CdHgSe2 (P3m1) | DFT (PBEsol) | V/N 29 A^3/atom
Al₂PAs (P4̄m2), (001)-plane biaxial strain: -1.2% | DFT (PBE) | relative change in the (001) interplanar spacing 1.135 %
Fe₃Ni₅ (Pmm2), (001)-plane biaxial strain: -0.5% | DFT-LDA | calculated energy gap 0.0 eV
Ge₂N₂O (Cmc2₁), +1.2% [001] uniaxial strain | DFT (PBE) | direction-averaged hole mass m_h (harmonic mean) 1.391 mₑ | strain energy per atom 1.337 meV/atom | uniaxial stress σ (positive in tension) 2.725 GPa
W₄MoN₅ (P6̄m2), -1% [0001] uniaxial strain | optB88-vdW | calculated energy gap 0.0 eV
rock-salt thallous iodide, (001)-plane biaxial strain: +1% | GW (G0W0 from PBE) | calculated energy gap 3.4 eV [observed: unstrained TlI (Cmcm): band gap = 2.87 eV (single crystal, 2 K, polarised reflectance)]
BiSbTe₃ (Cc) | HSE06@PBE | calculated energy gap 0.5 eV
BaSnZr₂O₆ (Pmm2), (010)-plane biaxial strain: -2.4% | DFT (PBE) | calculated direct gap E_g,dir 3.029 eV
HfTaN2 (P-6m2), at 8 GPa | DFT-LDA | V/N 10 A^3/atom
3R-silver indium oxide | DFT-LDA (remark: without LO-TO splitting) | top zone-centre optical mode 627 cm^-1 [observed: highest zone-centre phonon = 614 cm⁻¹ (3-layer polytype, powder, Raman)]
Sr3ZrTi2O9 (P-3m1), +0.75% biaxial strain in the (11-20) plane | PET-OMAD-S (machine-learned potential) | V/N 13 A^3/atom
SnReSe₄ (P3m1), external pressure of 4 GPa | DFT (PBE) | N(E) within ~0.2 eV of E_F 0.478 states/eV per atom | spin polarization near the Fermi level 64.40 % | largest local magnetic moment (spin contribution) 0.941 μ_B